Computed values

compound  symmetry  system  theory  remark  result  expt.
Sc3LiAl2  P4/mmm  -  HSE06  -  enthalpy of formation -0.31 eV per atom  -
Rb2CuF5  P4/mmm  -  HSE06  not the ground state  enthalpy of formation -2.27 eV per atom  -
Ca4MnFeN4  Cm  -  MACE-MPA-0 (machine-learned potential)  not the ground state  polycrystalline transverse sound velocity 3.442 km/s; θD from elastic constants 457.6 K  -
Hf2TaAl  P4/mmm  -  SCAN+rVV10  -  DOS within ~0.2 eV of EF 1.022 states/eV per atom; average electron speed at the Fermi level 3.062 10⁵ m/s  -
Mo2GeSi3  C2  -  PBEsol  -  minimum optical phonon frequency ω_min at the Γ point (imaginary modes negative) 139.9 cm⁻¹  -
MgCdZn2Te4  R3m  -  N12  -  computed band-gap energy 0.90 eV  -
WAlO4  P2_1/c  -  PET-OMAD-S (machine-learned potential)  -  volume per atom 10.1 Å3/atom  WAlO4 (C2/m): volume 9.78 Å³/atom (diffraction)
YScAu2O6  P2/m  -  r²SCAN  without LO-TO splitting  highest Γ-point phonon frequency 768 cm⁻¹  -
InGa2Sb3  I-4m2  3 GPa  HSE06  -  computed band-gap energy 0.85 eV  -
Nb4Ag3  P6/mmm  -  HSE06  -  DOS within ~0.2 eV of EF 0.756 states/eV per atom  -
2H-gallium phosphide  -  -  SevenNet-0 (machine-learned potential)  -  volume per atom 20.9 Å3/atom  GaP (F-43m): volume 20.24 Å³/atom (diffraction)
CsRbCdZn2O4  Cm  -  HSE06  -  volume per atom 17.1 Å3/atom  -
KLiIn2Se4  I-4  -  PBEsol  doubtful: two programs disagree under PBEsol  directional harmonic mean hole mass ⟨1/mh*⟩⁻¹ 0.853 m_e  -
Ca3YLu2Ni6  Cmmm  -  HSE12  -  computed band-gap energy 0.00 eV  -
infinite-layer SrCuO2  -  under biaxial strain of +1.6% in the (001) plane  HSE06  -  DOS within ~0.2 eV of EF 0.145 states/eV per atom; strain energy 7.332 meV/atom; average of the two in-plane principal stresses (tension taken as positive) 5.401 GPa  -
Cd3Zn2S3Se2  R3m  -  r2SCAN+D3(BJ)-ATM  -  directional harmonic mean hole mass ⟨1/mh*⟩⁻¹ 0.327 m_e  -
RbKO  R-3m  -  PET-OMat-S (machine-learned potential)  doubtful: it relaxed to a cell whose proportions differ from the given one's by over 8%  minimum optical phonon frequency ω_min at the Γ point (imaginary modes negative) 64.91 cm⁻¹  -
AlBP2  P3m1  -  HSE06  -  computed band-gap energy 1.20 eV  -
Sr2Ag  I4/mmm  -  WC  -  average electron speed at the Fermi level 3.984 10⁵ m/s  -
CdZn3O4  R3m  under biaxial strain of -1.6% in the (11-20) plane  PBEsol  -  volume per atom 12.5 Å3/atom  -
MgCN2 (magnesium cyanamide)  P6_3/mmc  under +1.5% shear between [1-100] and [11-20]  PET-MAD-S 1.6 (machine-learned potential)  -  strain energy 0.394 meV/atom; shear component of the stress tensor 0.791 GPa  -
InCdGaF6  P312  +3.6% biaxial strain in (0001), no Poisson relaxation  evGW0@r2SCAN  -  computed band-gap energy 6.13 eV  -
Ta2TiC3  Immm  -  r²SCAN  -  ρ(300 K) 16.7 μΩ·cm  -
MgTiNi2  Fm-3m  -  SCAN  -  enthalpy of formation -0.35 eV per atom  -